In the lab, unstrained Cu2ZnSnS4 (I-4) shows a highest zone-centre phonon of 352 cm⁻¹ (single crystal, polarised Raman scattering). PET-OMAD-S (machine-learned potential) predicts that Cu2ZnSnS4 [P-42m] (-3.6% biaxial strain in the (001) plane, other dimensions held) (remark: without LO-TO splitting) has a highest phonon wavenumber at q = 0 (without LO–TO splitting) of 358 cm-1. rVV10 predicts that InAl3Se4 [P63mc] (at 3 GPa) (remark: without LO-TO splitting) has a highest phonon wavenumber at q = 0 (without LO–TO splitting) of 456 cm-1. MACE-MPA-0 (machine-learned potential) predicts that monoclinic InGaAl2N4 [C2/m] (external pressure of 8 GPa) (remark: without LO-TO splitting) has a highest phonon wavenumber at q = 0 (without LO–TO splitting) of 693 cm-1. DFT (PBEsol) gives monoclinic InGa2As2Sb [Cm] an atomic volume of 26.5 Å^3/atom. DFT-LDA gives tetragonal HfZn2Ge [P4/mmm] an atomic volume of 15.3 Å^3/atom. r2SCAN meta-GGA predicts that trigonal VNb3C2P2 [P3m1] has a density of states within about 0.2 eV of the Fermi energy of 0.368 states/eV per atom. r2SCAN meta-GGA predicts that Cd2HgS2Te [P3m1] has a density of 5.965 g/cm3, an average nearest-neighbor distance ⟨d_NN⟩ of 2.589 Å, an a-axis length of 4.325 Å, a c of 10.61 Å and an average Hg-site bond length (4 nearest neighbors) of 2.669 Å. DFT (PBEsol) gives tetragonal RbCsS [P4/nmm] an enthalpy of formation of -0.97 eV per atom. DFT (PBEsol) gives trigonal Cd2ZnSeTe2 [P3m1] (remark: without LO-TO splitting) a highest phonon wavenumber at q = 0 (without LO–TO splitting) of 211 cm-1. HSE06+D3 predicts that tetragonal xenon(II) fluoride [I4/mmm] (remark: without LO-TO splitting) has a highest phonon wavenumber at q = 0 (without LO–TO splitting) of 521 cm-1. HSE06 hybrid DFT gives tetragonal hafnium zirconate [I-4m2] (-0.75% biaxial strain parallel to (001)) a theoretical band-gap energy of 5.81 eV. DFT-LDA gives Zr2SnS2Se4 [P3m1] (-2.4% uniaxial strain along [11-20]) an energy relative to the unstrained structure of 4.637 meV per atom and an applied uniaxial stress (σ > 0 for tension) of -2.615 GPa.